Calculations on BiSc3S6 [P21/m] (temperature: 300) with Boltzmann equation in the hybrid HSE06 yield an average κL at 300 K (HSE06, BTE) of 1.66 W m⁻¹ K⁻¹, a LTC in the most thermally resistive direction at 300 K from the phonon Boltzmann equation at the HSE06 level of 1.02 W m⁻¹ K⁻¹, a max-to-min anisotropy ratio of the phonon thermal conductivity at 300 K from HSE06 BTE calculations of 2.48, an average phonon broadening relative to mode frequency at 300 K from the BTE with the HSE06 hybrid functional of 3.05 % and a coherence fraction κC/κL at 300 K (HSE06, BTE) of 23.86 %. Calculations on Bi8Te3 [R-3m] with HSE06 with spin-orbit coupling yield a HSE06+SOC band gap of 0.00 eV and an E_inv (HSE06, negative for inverted bands) of -0.88 eV. Calculations on Ca3Al2Si3O12 [Ia-3d] with r²SCANh yield a formation energy from the elements of -3.34 eV per atom. Experimentally, it has a formation enthalpy of -6640 kJ/mol (grossular, 298.15 K). With Boltzmann equation in r²SCAN, we obtain for SrMgCoN2 [C2/m, monoclinic] (temperature: 600) (remark: without scattering by spins) an average lattice thermal conductivity at 600 K from the Boltzmann transport equation with r2SCAN of 3.78 W m⁻¹ K⁻¹, a lattice thermal conductivity along the least conductive direction at 600 K (BTE, r2SCAN) of 3.08 W m⁻¹ K⁻¹ and a max-to-min anisotropy ratio of the phonon thermal conductivity at 600 K from r²SCAN BTE calculations of 1.50. Calculations on Lu3P2Se [P-3m1, trigonal] with r2SCAN yield a V/N of 21.4 Å³ per atom. With r²SCAN+rVV10, we obtain for ZrGeTe3 [Pnma, orthorhombic] a formation energy from the elements of -0.62 eV per atom. With AMSET (on r²SCAN's bands), we obtain for BaZn2(BO3)2 [P212121, orthorhombic] (wavelength: 213, thickness: 1000, diameter: 30, bias: 2, gap: G0W0, bands: semilocal) a μn (photodiode) of 15.6 cm² V⁻¹ s⁻¹ and a μh (photodiode) of 0.1 cm² V⁻¹ s⁻¹. Calculations on chalcopyrite AgAlS2 with HSE06 yield a maximum phonon frequency ω_max at Γ (HSE06, no NAC) of 439 1/cm, a HSE06-calculated scattering efficiency S of the strongest Raman band in the 150–450 cm⁻¹ region of 348.6 10⁻⁹ per cm and steradian, a total Raman scattering efficiency in the 150–450 cm⁻¹ range (HSE06, LO modes excluded) of 493.4 10⁻⁹ per cm and steradian, a fraction of the full spectrum's integrated Raman intensity due to the strongest line from 150 to 450 cm⁻¹, calculated with HSE06 of 49 % and a position of the strongest Raman peak between 150 and 450 cm⁻¹ (HSE06) of 289 1/cm. Calculations on GdAu [Pm-3m] with r2SCAN yield a formation energy from the elements of -0.84 eV per atom. Calculations on the (33-1) surface of Mg3Te2Se [Cc, monoclinic] with r²SCAN+rVV10 yield a γ_surf of 0.51 J m⁻². Calculations on Ca2BiF [Cmcm, orthorhombic] with HSE06 yield a theoretical smallest direct gap of 0.99 eV, a ρ of 5.03 g/cm3 and an E_hull (compound itself excluded from the hull) of 17 meV/atom. Calculations on α-MnMoO4 with r²SCANh yield a theoretical smallest direct gap of 3.10 eV, a ρ of 4.19 g/cm3 and an E_hull (compound itself excluded from the hull) of 11 meV/atom. Experiment gives MnMoO4 (C2/m) a density of 4.05 g/cm³. With HSE06, we obtain for CuInSeS [Cc, monoclinic] (temperature: 300) a BTE-predicted c-direction phonon thermal conductivity κph at 300 K in HSE06 of 6.17 W m⁻¹ K⁻¹. With r²SCAN+rVV10, we obtain for YGaS3 [Cmc21, orthorhombic] a ρ of 3.51 g/cm3 and an energy of cohesion of 4.90 eV per atom. Calculations on Ta4SiC2 [Cmcm, orthorhombic] with r2SCAN yield a ⟨ε2^inter⟩ (λ = 800–2500 nm) of 49.7, an average 700–1350 nm optical absorption per particle volume for a small spherical nanoparticle in water of 4.2 μm² per μm³ and an average 400–700 nm optical absorption per particle volume for a small spherical nanoparticle in water of 13.3 μm² per μm³. With HSE06, we obtain for CrTaO4 [I41md] a theoretical energy gap of 3.74 eV. In the lab, CrTaO4 (alloy, P42/mnm) shows a band gap of 2.82 eV (UV-vis diffuse reflectance). With r2SCAN, we obtain for La2Ni3Rh [R-3m, rhombohedral] a ρ of 9.16 g/cm3, an E_hull (compound itself excluded from the hull) of 42 meV/atom, an energy of cohesion of 4.95 eV per atom and a DOS at EF of 0.67 per eV per atom. Calculations on the (102) surface of AgZn2InTe4 [I-4, tetragonal] with r²SCAN+rVV10 (remark: may be polar) yield a γ_surf of 0.51 J m⁻². Calculations on GeH4 [P212121] with r²SCAN+D4 yield a magnetization M of 0.00 Bohr magnetons per atom. Calculations on YAlTeO6 [P312, trigonal] with r2SCAN yield a formation energy from the elements of -2.60 eV per atom. Calculations on CaLa2In3 [P-3m1] with r²SCAN+rVV10 yield a B0 of 49 GPa. With r2SCAN, we obtain for Heusler Co2NbAl [Fm-3m] a V/N of 13.1 Å³ per atom. Calculations on AgCuAl2Se4 [I-42m, tetragonal] with r2SCAN yield a V/N of 23.0 Å³ per atom. Calculations on ordered CuAlSe0.5S1.5 [C2, monoclinic] with r2SCAN yield a ρ of 3.87 g/cm3, an E_hull (compound itself excluded from the hull) of 5 meV/atom and an energy of cohesion of 4.21 eV per atom. With DD-r²SCANH with spin-orbit coupling, we obtain for melilite-type Sr2ZnSi2O7 a theoretical energy gap of 7.81 eV. Calculations on PbLa2S4 [I-42d, tetragonal] with phonons at Γ and the response to a field (r²SCAN) yield an εs (AMSET input) of 53.5 and an effective POP energy of 27 meV. With Meep, on r²SCAN with the gap of HSE06, we obtain for MgHfN2 [I41/amd, tetragonal] an efficiency η of a metalens zone (λ = 633 nm) of 73 %. With r2SCAN, we obtain for Ba3MgSn3 [C2/m, monoclinic] a formation energy from the elements of -0.75 eV per atom. With r²SCAN+U, we obtain for MgMn2(PO4)2F2 [P-1] a formation energy from the elements of -2.59 eV per atom. Calculations on the (100) surface of ordered Hf0.5Zr2.5Si2 [P4/m, tetragonal] with r2SCAN yield a γ_surf of 2.14 J m⁻². Calculations on the (11-20) surface of Nb2CuAl3 [R-3m] with r2SCAN yield a γ_surf of 2.29 J m⁻². With Boltzmann equation in r²SCAN+U, we obtain for Ca2TaMoO6 [P21/c, monoclinic] (temperature: 300) an average frequency-normalised phonon broadening at 300 K from r2SCAN+U Boltzmann transport calculations of 1.85 % and a wave-like tunneling fraction of the lattice thermal conductivity at 300 K from the Boltzmann transport equation with r2SCAN+U of 8.09 %.